Calculated properties

[rigid-ion Morse (force field)] Mg1 O1 (space group Fm3̄m, No. 225), -1.5% (111) biaxial strain: E_strain = 4.788 meV per atom, mean biaxial stress (tension positive) = -5.501 GPa
[PBEsol] Au4 Cl1 N1 (space group I4̄m2, No. 119): mean density of states in a window of roughly ±0.2 eV centred on EF = 0.223 states/eV per atom
[PBE] Co2 O3 Sr1 (space group Cmmm, No. 65), moments aligned ferromagnetically: a = 3.845 Å, b-axis length = 11.37 Å, c-axis lattice parameter = 3.677 Å, mass per unit volume = 5.237 g/cc, average nearest-neighbor distance ⟨dNN⟩ = 1.996 Å
[r2SCAN] ordered Mg₀.₃₇₅Zn₀.₆₂₅O (space group Pm, No. 6), uniaxial strain ε = +2% along [001]: mh* (harmonic average over directions) = 0.948 m_0, E_strain = 1.824 meV per atom, uniaxial normal stress (compression negative) = 2.470 GPa
[PBEsol] C1 Cr4 N3 (space group Cmmm, No. 65): net spin moment = 0.79 μ_B/atom
[LDA] Fe1 Si1 (space group Fm3̄m, No. 225) (remark: not the ground state; doubtful): volume per atom = 12.0 Å3/atom
[PBE] Hg1 N1 Sb1 Ti1 (space group P3m1, No. 156), external pressure of 6 GPa (remark: doubtful): mean density of states in a window of roughly ±0.2 eV centred on EF = 0.131 states/eV per atom
[PBEsol] Ga1 Ge1 O7 Sc1 Si1 (space group P1, No. 1), -3% (001) biaxial strain: theoretical electronic band gap = 3.98 eV
[LDA] ordered Sn₀.₀₆₂₅Ge₀.₀₆₂₅Si₀.₈₇₅ (space group P4̄2m, No. 111): formation energy from the elements = 0.04 eV per atom
[PET-MAD-S 1.6 (machine-learned potential)] Al3 N1 P2 (space group P3m1, No. 156): formation energy from the elements = -0.71 eV per atom
[revPBE] ordered In₀.₅Al₀.₅Sb (space group P4̄m2, No. 115): volume per atom = 33.6 Å3/atom
[PBEsol] Mg2 N2 O7 (space group C2/m, No. 12): volume per atom = 9.2 Å3/atom
[WC] tetragonal SrZrO3 (space group I4/mcm) (remark: doubtful: it includes the strain energy of another functional's geometry): formation energy from the elements = -3.52 eV per atom; vs experiment: SrZrO3 (orthorhombic perovskite, Pnma): formation enthalpy = -1768 kJ/mol (powder, 298.15 K, emf third-law analysis combined with binary oxide data)
[PET-MAD-S 1.6 (machine-learned potential)] LaAg3Si2 (space group P6/mmm): lowest optical-branch frequency at the BZ center (negative for an imaginary mode) = -57.72 cm-1
[PW91] zinc-blende AlP (space group F-43m), on the lattice of GaP: theoretical electronic band gap = 1.61 eV; vs experiment: unstrained AlP (F-43m): band gap = 2.5 eV
[PET-MAD-S 1.6 (machine-learned potential)] F4 Ga1 Rb1 (space group I4̄m2, No. 119), keeping the CsGaF₄ lattice: C44 = 1.13 GPa
[PBE] Fe7PdB4 (space group Amm2), at 2.5 GPa: volume per atom = 9.4 Å3/atom
[PBE] monoclinic LiYO₂ (space group P2₁/c, No. 14), +1.2% (001) biaxial strain: maximum first-shell bond length around lithium = 2.021 Å, perpendicular strain ε⊥ along the (001) normal = -1.048 %
[SevenNet-0 (machine-learned potential)] Pb2ZrRuO6 (space group C2/m): G_VRH = 56.65 GPa, E_Hill = 152.2 GPa, ν (Hill average) = 0.343, speed of sound (longitudinal, polycrystalline) = 5.252 km s⁻¹, speed of sound (shear waves, polycrystal) = 2.567 km s⁻¹, Debye temperature from elastic wave velocities = 359.9 K
[PBEsol] ordered K₁.₅Na₁.₅Cu₃As₂ (space group Cm, No. 8), -2.25% (001) biaxial strain: maximum first-shell bond length around sodium = 3.862 Å, perpendicular strain ε⊥ along the (001) normal = 2.963 %
[r2SCANh] ordered PbZr₀.₅Ti₀.₅O₃ (space group P4mm, No. 99): theoretical electronic band gap = 3.52 eV
[PBEsol] Al2 Ga1 N3 (space group P3m1, No. 156), applied [112̄0]–[11̄00] shear of +3% (remark: doubtful): electron effective mass m* = 0.38 m_0
[PBE] Cs1 Cu3 S2 (space group P3̄m1, No. 164), -4.5% [11̄00] uniaxial strain, lateral dimensions fixed (remark: doubtful): electron effective mass m* = 0.47 m_0
[PET-OMAD-S+D3(BJ) (machine-learned potential)] Ba3 O9 Sr1 Ta2 (space group P6₃/mmc, No. 194), -0.8% (101̄0) biaxial strain: volume per atom = 15.8 Å3/atom; vs experiment: unstrained Ba3 O9 Sr1 Ta2 (P63/mmc): volume = 16.34 Å³/atom (diffraction)